Na₂AuPO₄ (space group I4̄2m, No. 121); DFT-r2SCAN; CBM effective mass 0.46 mₑ
Y2ScAg3O6 (space group C2/m); DFT-r2SCAN; minimum optical phonon frequency ω_min at the Γ point (imaginary modes negative) 40.02 cm^-1; direction-averaged optical dielectric constant 4.859; n∞ (orientational average) 2.204
MoTe₂ (space group P6̄m2, No. 187); rev-vdW-DF2; calculated bandgap 0.90 eV [observed: MoTe2 (phase not stated): band gap 1.0 eV (bulk)]
FeC2N2S2 (space group C2/m); OFR2 (remark: not the ground state); maximum atom-resolved spin moment 3.422 μB [observed: ordered moment 4.95 μB (for Fe, 10 K, neutron powder diffraction)]
RhLiCu₄ (space group F4̄3m, No. 216); HISS; K0 114 GPa
InCuSb (space group F4̄3m, No. 216); DFT (LDA) (remark: without LO-TO splitting); top zone-centre optical mode 128 cm^-1
CsAgSe (space group P6₃/mmc, No. 194); DFT (LDA); minimum optical phonon frequency ω_min at the Γ point (imaginary modes negative) 43.41 cm^-1
SrMoSe4 (space group I41/a); GW (G0W0@HSE06); calculated bandgap 1.41 eV
ordered ZrSiSe₀.₇₅S₀.₂₅ (space group I4mm, No. 107); DFT-PBEsol; polycrystalline shear wave velocity 3.572 km s⁻¹; Debye temperature from elastic constants 451.7 K
orthorhombic SiS₂, -1.5% [100] uniaxial strain; PET-MAD-S 1.6+D3(BJ) (machine-learned potential) (remark: without LO-TO splitting); top zone-centre optical mode 627 cm^-1 [observed: unstrained SiS2 (bulk chain structure of edge-sharing tetrahedra, Ibam): highest zone-centre phonon 630 cm⁻¹ (Raman)]
eta-Mn₃N₂, (001) biaxial strain, ε = +1.5%; AM05; total magnetic moment per atom 0.00 μB/atom
Nb7V (space group I4/mmm); PET-MAD-S 1.6 (machine-learned potential); K0 118 GPa
NiGe₂ (space group Pnnm, No. 58); r2SCAN+rVV10; electronic density of states near the Fermi level (within about 0.4 eV) 0.360 states/eV per atom
Hf₂ZrAgN (space group P4/mmm, No. 123); r2SCAN-L; mean atomic volume 17.4 Å³/atom
SiGe₅ (space group Imm2, No. 44); WC; mean atomic volume 22.4 Å³/atom
PbTiF₆ (space group Fm3̄m, No. 225), -3% [001] uniaxial strain; DFT-HSE06; calculated minimum direct energy gap 5.230 eV